Computed values

[r²SCAN] hexagonal La2O2S: cohesive energy (Ec) = 6.75 eV per atom
[r²SCAN] Cd2Re2O7 in Fd-3m: Re spin magnetic moment ms = 0.90 μ_B
[PBE0] Na2Ti2Sb2O in I4/mmm: cell length a = 4.204 Å, c-axis lattice parameter = 16.437 Å; vs expt.: a = 4.16, c = 16.558 Å (anti-K2NiF4 type, 150 K, powder neutron diffraction)
[r2SCAN0] monoclinic HfO2: volume per atom = 11.4 A^3/atom; vs expt.: volume = 11.53 Å³/atom (diffraction)
[HSE06] diamond (C): highest Γ-point phonon frequency including LO-TO splitting = 1372 1/cm; vs expt.: zone-centre LO phonon = 1331 cm⁻¹ (diamond, Raman)
[OFR2] PbF2 in Fm-3m: TO phonon frequency at Γ = 110 1/cm; vs expt.: zone-centre TO phonon = 102 cm⁻¹ (fluorite, 298 K)
[BEEF-vdW, with its ensemble's spread] orpiment (As2S3) in P21/c: ΔEf = -0.15 eV per atom; vs expt.: formation enthalpy = -96.2 kJ/mol, or -0.199 eV/atom (orpiment, 298.15 K)
[optB86b-vdW] KEuPSe4 in P21/m: cell length a = 6.798 Å, length of lattice vector b = 6.898 Å, c-axis lattice parameter = 9.011 Å, unit-cell angle β = 108.02 degrees; vs expt.: a = 6.847, b = 6.952, c = 9.044 Å (crystal structure refinement, on the paper's own axes)